{"compound": "Heusler MnCo2Sb", "method": "PBEsol", "remark": "doubtful", "density of states within about 0.2 eV of the Fermi energy [states/eV per atom]": 0.520, "spin polarisation in the vicinity of the Fermi level [%]": -13.32}
{"compound": "TiAl", "space_group": "Pm-3m", "system": "on the lattice of ScAl", "method": "PBEsol+U", "density of states within about 0.2 eV of the Fermi energy [states/eV per atom]": 1.477, "average electron speed at the Fermi level [10⁵ m/s]": 2.402}
{"compound": "bismuth telluride", "system": "2D form", "method": "PBE+D3(BJ)", "IP [eV]": 4.58}
{"compound": "tetragonal lanthanum aluminum germanide", "space_group": "I4_1md, no. 109", "observed": "Debye temperature = 436 K (LaPtSi-type tetragonal, calorimetric, heat capacity)", "method": "SevenNet-l3i5 (machine-learned potential)", "elastic stiffness coefficient c44 [GPa]": 36.42, "Poisson's ratio (Hill)": 0.305, "longitudinal sound velocity vl (polycrystalline) [km/s]": 4.686, "S-wave velocity of the polycrystalline material [km/s]": 2.481, "ΘD (elastic) [K]": 287.6}
{"compound": "trigonal Cd3SeTe2", "space_group": "P3m1, no. 156", "method": "PBE", "remark": "doubtful: the gap is so narrow that the bands may be inverted", "hole effective mass mh* harmonically averaged over directions [m_0]": 0.105}
{"compound": "monoclinic Ru3CoNi4 intermetallic", "space_group": "P2/m, no. 10", "system": "+2.25% shear, axes [001] and [010]", "method": "PBEsol", "magnetization M [μB per atom]": 0.34}
{"compound": "rhombohedral lead zirconium niobium oxide Pb2ZrNbO6", "space_group": "R3m, no. 160", "method": "SevenNet-0 (machine-learned potential)", "energy difference ΔE with respect to the P4/mmm phase [meV atom⁻¹]": -12.78}
{"compound": "trigonal ordered In0.5Al0.5Sb", "space_group": "P3m1, no. 156", "system": "ε_[11-20] = -0.75%, uniaxial", "method": "r2SCAN", "lowest zone-centre optic mode frequency (negative when imaginary) [cm-1]": 39.57}
{"compound": "tetragonal lead cadmium telluride PbCdTe2", "space_group": "P-4m2, no. 115", "method": "PET-MAD-S 1.6 (machine-learned potential)", "lowest zone-centre optic mode frequency (negative when imaginary) [cm-1]": 20.95}
{"compound": "triclinic Mn3OF5", "space_group": "P-1, no. 2", "system": "(001) biaxial strain, ε = +3%", "method": "PBEsol", "remark": "not the ground state", "density of states within about 0.4 eV of the Fermi energy [states/eV per atom]": 0.182, "spin polarisation in the vicinity of the Fermi level [%]": 99.92, "largest on-site spin moment [Bohr magnetons]": 4.101, "strain energy [meV atom⁻¹]": 10.37, "average in-plane stress (tensile positive) [GPa]": 4.379}
{"compound": "rhombohedral MgPbSSe", "space_group": "R3m, no. 160", "method": "GW (G0W0 from PBE)", "calculated minimum direct energy gap [eV]": 1.720}
{"compound": "trigonal ordered Mg0.25Cd0.5Zn0.25O", "space_group": "P3m1, no. 156", "method": "MACE-MPA-0+D3(BJ) (machine-learned potential)", "atomic volume [Å^3/atom]": 14.2}